First-principles data

Calculations on hexagonal YGaO3 (P63/mmc, #194) with DFT (PBEsol) yield a calculated lowest direct bandgap of 2.697 eV. With DFT-LDA, we obtain for orthorhombic Pb2TiZrO6 (Pmm2, #25) a calculated lowest direct bandgap of 2.190 eV. Calculations on orthorhombic K2AgNbS4 (Fddd, #70) with revPBE yield a direction-averaged hole mass m_h (harmonic mean) of 1.657 m_0. Calculations on monoclinic RuPdNi2Ge4 (Pm, #6) (ε_biax = +1.5% in the (001) plane) with r2SCAN meta-GGA yield a calculated band-gap energy of 0.00 eV. With DFT (PBE), we obtain for tetragonal Fe2PtNi9 (P4/mmm, #123) a net magnetic moment μ of 0.94 μB/atom. Calculations on moissanite-6H (SiC) ((0001) biaxial strain, ε_∥ = +1.6%, ε_⊥ = 0) with GFN1-xTB (tight binding) (remark: doubtful: the result may have an error that comes from the set-up or the analysis) yield a direction-averaged hole mass m_h (harmonic mean) of 0.880 m_0. In the lab, unstrained SiC (6H, P63mc) shows a hole mass of 1 m_e (single overall value). Calculations on zinc-blende SiGe with PET-MAD-S 1.6 (machine-learned potential) yield an aggregate shear-wave velocity V_S of 3.485 km s⁻¹ and a θ_D from the mean sound velocity of 414.7 K. With PET-OMat-S (machine-learned potential), we obtain for monoclinic Sb5AlP6 (Pm, #6) an average volume per atom of 23.2 Å³/atom. Calculations on a two-dimensional structure of Ga4TeSeS2 with BLYP (remark: doubtful) yield a VBM depth below vacuum of 5.78 eV. Calculations on tetragonal GeGaSbS4 (I-4m2, #119) with DFT (PBE) yield a frequency of the lowest Γ-point optical mode (negative values denote imaginary frequencies) of -128.4 1/cm. Calculations on monoclinic PtIrGeSi (Pm, #6) with DFT (PBEsol) yield an average DOS within approximately ±0.2 eV of the Fermi level of 0.154 states/eV per atom. Calculations on CrH2 (Fm-3m) with r2SCAN meta-GGA (remark: not the ground state) yield an average DOS within approximately ±0.2 eV of the Fermi level of 0.257 states/eV per atom, an average Fermi velocity of 5.018 10⁵ m/s, a spin polarisation in the vicinity of the Fermi level of 32.16 % and a maximum local spin moment of 2.284 Bohr magnetons. Calculations on orthorhombic Fe7Co (Immm, #71) with DFT (PBEsol) yield an average volume per atom of 10.9 Å³/atom. With r2SCAN meta-GGA, we obtain for cubic Mg2PtPd (Fm-3m, #225) (-0.5% uniaxial strain parallel to [111]) a cell length a of 6.279 Å, a D_calc of 9.395 g/cm3, an average nearest-neighbor distance ⟨d_NN⟩ of 2.707 Å, a shortest Pt–neighbor distance in the first coordination shell of 2.708 Å, a longest Pt bond length in the first coordination shell of 2.722 Å and an avg. transverse strain ε_T of 0.119 %. Calculations on Ba2YNbO6 (Fm-3m) (+1.5% biaxial strain in the (001) plane) with PET-MAD-S 1.6 (machine-learned potential) yield an average volume per atom of 15.5 Å³/atom. In the lab, unstrained Ba2YNbO6 (Fm-3m) shows a volume of 14.99 Å³/atom (diffraction). With DFT-LDA, we obtain for A15 Nb3Ge (ε_biax = +2% in the (110) plane) an average volume per atom of 16.5 Å³/atom. Experimentally, unstrained Nb3Ge (Pm-3n) has a volume of 17.25 Å³/atom (diffraction). Calculations on Ni2MnIn (Fm-3m) (-0.8% biaxial strain in the (001) plane) with DFT (PBEsol) yield an average DOS within approximately ±0.2 eV of the Fermi level of 0.698 states/eV per atom, an average Fermi velocity of 4.510 10⁵ m/s, a spin polarisation in the vicinity of the Fermi level of -34.34 % and a maximum local spin moment of 3.529 Bohr magnetons. As measured, unstrained Ni2MnIn (Fm-3m) has an ordered moment of 3.7 μB (for Mn, 15 K, XMCD). With DFT-LDA, we obtain for trigonal AgTlAsCl (P3m1, #156) (2 GPa) (remark: doubtful) an average DOS within approximately ±0.2 eV of the Fermi level of 0.543 states/eV per atom and an average Fermi velocity of 3.853 10⁵ m/s. With DFT (PBEsol), we obtain for antiperovskite Fe3RhN (ε_biax = -1% in the (001) plane) an average volume per atom of 10.6 Å³/atom. Calculations on trigonal Al3B5N8 (P3m1, #156) with PBE+rVV10L yield an average DOS within approximately ±0.4 eV of the Fermi level of 0.179 states/eV per atom. With DFT (PBEsol), we obtain for monoclinic Ta2As3P (Cm, #8) (+2% uniaxial strain parallel to [001]) a frequency of the lowest Γ-point optical mode (negative values denote imaginary frequencies) of 124.9 1/cm. Calculations on monoclinic CuGaW2O8 (P2, #3) with CHGNet 0.3.0 (machine-learned potential) yield a frequency of the lowest Γ-point optical mode (negative values denote imaginary frequencies) of 87.63 1/cm. Calculations on rhombohedral MgLa2BiO6 (R-3, #148) with revPBE+D3(BJ) yield an average DOS within approximately ±0.2 eV of the Fermi level of 0.445 states/eV per atom. With DFT (PBE), we obtain for rutile-type RuO2 (ε_biax = +1% in the (001) plane) an average DOS within approximately ±0.2 eV of the Fermi level of 0.605 states/eV per atom.